First-principles data

[DFT-PBEsol] TaRuCoAl (P4mm), -0.75% biaxial strain in the (001) plane: density of states within about 0.2 eV of the Fermi level = 0.605 states/eV per atom, mean Fermi velocity = 3.216 10⁵ m/s, energy relative to the unstrained cell = 2.111 meV/atom, mean in-plane stress, positive in tension = -3.164 GPa
[DFT-r2SCAN] RuPdNi2Ge4 (Pm): shortest distance from Ge to its first shell of neighbours = 2.367 Å, longest distance from Ge to its first shell of neighbours = 2.869 Å
[DFT (LDA)] monoclinic TiSi₂O₆ (C2, monoclinic): volume = 12.7 Å³ per atom
[SevenNet-0 (machine-learned potential)] orthorhombic Pb₂TiSnO₆ (Pmm2, orthorhombic), (001)-plane biaxial strain: +1.2%: volume = 13.9 Å³ per atom
[DFT-r2SCAN] tetragonal Ba₃ZrTi₂O₉ (P4/mmm, tetragonal), +3% [110]/[001] shear strain: mean distance to the nearest neighbour = 2.164 Å, shortest distance from Zr to its first shell of neighbours = 2.042 Å, longest distance from Zr to its first shell of neighbours = 2.153 Å
[DFT-PBE] Rb3CuO2 (R-3c), +0.75% shear strain between [0001] and [11-20]: energy relative to the unstrained cell = 0.043 meV/atom
[DFT-r2SCAN] AlB2-type NbB₂, +0.5% [11̄00] uniaxial strain: density of states within about 0.2 eV of the Fermi level = 0.326 states/eV per atom, mean Fermi velocity = 8.507 10⁵ m/s, energy relative to the unstrained cell = 0.416 meV/atom, uniaxial stress, positive in tension = 2.715 GPa
[rev-vdW-DF2] orthorhombic Sn₂CdO₃ (Cmme, orthorhombic): energy of formation = -1.23 eV per atom
[LDA (VWN)] cubic NbCo₃ (Pm3̄m, cubic), constrained to the NbRu₃ lattice: density of states within about 0.2 eV of the Fermi level = 1.081 states/eV per atom, mean Fermi velocity = 2.074 10⁵ m/s, spin polarisation near the Fermi level = -77.26 %, largest spin moment on one atom = 0.769 μB
[DFT-PBE] trigonal HfZr₂CN₂ (P3m1, trigonal), under 4 GPa pressure: volume = 12.1 Å³ per atom
[PBE+D3(BJ)] zincblende CdTe (F4̄3m, cubic), (001)-plane biaxial strain: +2.4% (remark: without LO-TO splitting): top optical phonon = 144 cm⁻¹ [observed: unstrained CdTe (F-43m): highest zone-centre phonon = 141 cm⁻¹ (Raman scattering)]
[DFT-PBE] PbSiC2 (R3m), -1% biaxial strain in the (0001) plane: mean electron mass = 0.26 electron masses
[DFT-PBE] monoclinic WGeSi (Cm, monoclinic), +1.2% [100] uniaxial strain: density of states within about 0.2 eV of the Fermi level = 0.162 states/eV per atom
[DFT-PBE] CaTiO3 (R3m): volume = 12.0 Å³ per atom [observed: CaTiO3 (Pnma): volume = 11.18 Å³/atom (diffraction)]
[HSEsol] trigonal Si₂SeCTe₅ (P3m1, trigonal): theoretical band gap = 0.00 eV
[DFT-PBE] B27 YCu: density of states within about 0.2 eV of the Fermi level = 0.762 states/eV per atom